First-principles data

r2SCAN+rVV10 gives Pb2SeTe in Imma (remark: doubtful: it includes the strain energy of another functional's geometry) an E_f of -0.58 eV atom⁻¹.

HSEsol predicts that TiCu2MgS4 in I-4 has a theoretical direct band gap of 2.503 eV.

PET-OMat-S (machine-learned potential) predicts that In4RuIrBa2 in Amm2 has a Voigt–Reuss–Hill shear modulus of 20.45 GPa, a Young's modulus E in the Hill approximation of 53.40 GPa, a Poisson's ratio νH in the Hill approximation of 0.306, a polycrystalline longitudinal sound velocity of 3.060 km/s, a polycrystalline transverse sound velocity of 1.619 km/s and a θD^el of 178.9 K.

HSE06 gives Bi2S3 in P31c ((0001)-plane biaxial strain: +1.6%) a CBM effective mass of 0.27 m_e. As measured, Bi2S3 (Pnma) has an electron mass of 0.76 m_e (polycrystal, 3.4e+19 carriers per cm³, 295 K).

LDA predicts that Zn2Hg2MgSe5 in C2221 has a harmonic mean of the directional hole effective masses of 0.115 m_e.

MACE-MPA-0 (machine-learned potential) gives FeRuBi2O6 in R-3m (remark: without LO-TO splitting) an ω_max(Γ) of 551 cm^-1.

GLLB-SC predicts that SrPdCl6 in R-3 (remark: doubtful) has a harmonic mean of the directional hole effective masses of 3.373 m_e.

PBEsol predicts that Pb3SeO6 in R-3 has a θD^el of 234.6 K.